Simulation summary

Task: estimate the MACE-MPA-0+D3(BJ) (machine-learned potential) result for Zr<sub>3</sub>HfO<sub>8</sub> in Amm2 (+1.5% biaxial strain parallel to (001)).
Answer: volume per atom 11.7 Å3/atom

When Ag3In (Pm-3m) is measured, the volume is 17.79 Å³/atom (diffraction).
Task: estimate the r²SCAN result for alpha′-Ag<sub>3</sub>In in Pm-3m.
Answer: volume per atom 18.4 Å3/atom